Calculated properties

In experiments on unstrained ZnS (phase not stated), the hole mass is 0.58 m_e (300 K, zincblende and wurtzite not distinguished).
Task: estimate the r²SCAN result for ZnS (No. 186) (+2.25% uniaxial strain along [1-100], other dimensions held).
Answer: orientationally averaged effective hole mass (harmonic average) 0.576 mₑ, strain energy per atom 3.975 meV/atom and axial stress under uniaxial loading (tensile positive) 2.978 GPa

Task: estimate the LAK result for CaOF (No. 12).
Answer: formation energy from the elements -3.30 eV/atom

Q: What does GGA-PBEsol give for FeCoNi₆ (No. 63) (+1% biaxial strain in the (010) plane)?
A: The V/N is 10.6 Å³/atom.

Q: What does PET-OMat-S (machine-learned potential) give for V₂Ti₂O₇ (No. 12)?
A: The lowest ω_opt(Γ) (< 0 if imaginary) is -27.31 1/cm.

Task: estimate the HSE result for RbMgAs (No. 129).
Answer: formation energy from the elements -0.76 eV/atom

Q: What does MS0 give for SrCu₂GeSe₄ (No. 154) (remark: doubtful: the cell isn't fully relaxed)?
A: The me* is 0.10 mₑ.

Task: estimate the r²SCAN result for Ca₈Ni₃Pt (No. 6) (-0.8% uniaxial strain along [001]).
Answer: largest Ni–ligand distance in the first coordination shell 2.535 Å and mean strain normal to the load axis 0.176 %

Task: estimate the GGA-PBEsol result for SrMgAg₂In₂ (No. 164).
Answer: V/N 24.1 Å³/atom

Task: estimate the r²SCAN result for NbPt (No. 129) (on the lattice of NbCu).
Answer: DOS near EF (about ±0.2 eV) 0.574 states/eV per atom, Hill-averaged shear modulus GH 85.78 GPa, modulus of elasticity (Hill average) 238.0 GPa, elastic tensor component C11 405.0 GPa, elastic tensor component C12 377.9 GPa and elastic tensor component C13 261.0 GPa

Task: estimate the MACE-MPA-0 (machine-learned potential) result for AgCuIn2Se4 (I-42m).
Answer: lowest ω_opt(Γ) (< 0 if imaginary) 37.16 1/cm

Q: What does MACE-MPA-0 (machine-learned potential) give for MnAg₅ (No. 65)?
A: The Hill-averaged shear modulus GH is 28.23 GPa, the modulus of elasticity (Hill average) is 76.36 GPa, the VRH Poisson's ratio is 0.352, the polycrystalline P-wave velocity is 3.642 km s⁻¹, the speed of sound (shear waves, polycrystal) is 1.739 km s⁻¹ and the θD from elastic constants is 223.8 K.

Task: estimate the r2SCAN+rVV10 result for CdPtSn (No. 216).
Answer: calculated bandgap 0.00 eV

Q: What does MACE-MPA-0 (machine-learned potential) give for CaMnPH (P63mc) (remark: not the ground state)?
A: The Hill-averaged shear modulus GH is 29.83 GPa, the modulus of elasticity (Hill average) is 72.85 GPa, the elastic tensor component C11 is 75.44 GPa, the elastic tensor component C12 is 23.67 GPa, the elastic tensor component C13 is 26.61 GPa and the elastic tensor component C33 is 88.39 GPa.

Task: estimate the BEEF-vdW result for Fe₆NiIrAl₈ (No. 139).
Answer: calculated bandgap 0.00 eV

Q: What does r²SCAN give for Sc₄PdPtAl₂ (No. 25)?
A: The formation energy from the elements is -0.78 eV/atom.

Q: What does WC give for Zr₃TiS₈ (No. 215) (remark: doubtful: it includes the strain energy of another functional's geometry)?
A: The formation energy from the elements is -1.36 eV/atom.

In experiments on C18H10Cl2O2S2 (P-1) at ambient pressure, the optical gap is 2.08 eV (295 K, optical spectroscopy).
Q: What does evGW0@PBEsol give for C18H10Cl2O2S2 (P-1) (at 0.5 GPa)?
A: The calculated smallest direct gap is 3.011 eV.

As measured, unstrained UAsTe (I4/mmm) has an ordered moment of 1.59 μB (for U, at liquid helium temperature, by neutron diffraction).
Task: estimate the HSE result for UAsTe (No. 129) (+1.5% biaxial strain in the (001) plane).
Answer: DOS near EF (about ±0.2 eV) 0.342 states/eV per atom, near-EF spin polarization 42.49 %, maximum local spin moment 2.070 μ_B, strain energy per atom 9.955 meV/atom and ⟨σ∥⟩ (tension positive) 2.015 GPa

Q: What does GGA-PBEsol give for MnPd4Cu (P-1)?
A: The lattice parameter a is 3.679 Å, the b-axis length is 4.732 Å, the lattice parameter c is 5.481 Å, the calculated density is 10.83 g/cm3 and the mean nearest-neighbor separation is 2.650 Å.

Measurements on unstrained SnS (orthorhombic, Pnma) find a band gap of 1.08 eV.
Q: What does HSE give for β-SnS (Cmcm) (+3% biaxial strain in the (001) plane, other dimensions held)?
A: The calculated bandgap is 0.97 eV.

Q: What does HSE give for YIn₄ (No. 11)?
A: The DOS near EF (about ±0.2 eV) is 0.360 states/eV per atom.

Q: What does GGA-PBEsol give for Cd₂SnS₂Te (No. 164)?
A: The formation energy from the elements is -0.40 eV/atom.

Q: What does GGA-PBEsol give for Sc₄TiAsTe₂ (No. 10) (remark: not the ground state)?
A: The V/N is 22.8 Å³/atom.

Q: What does PET-OMAD-S (machine-learned potential) give for L11 PtCu (No. 166) (-0.8% biaxial strain in the (10-10) plane)?
A: The V/N is 13.3 Å³/atom.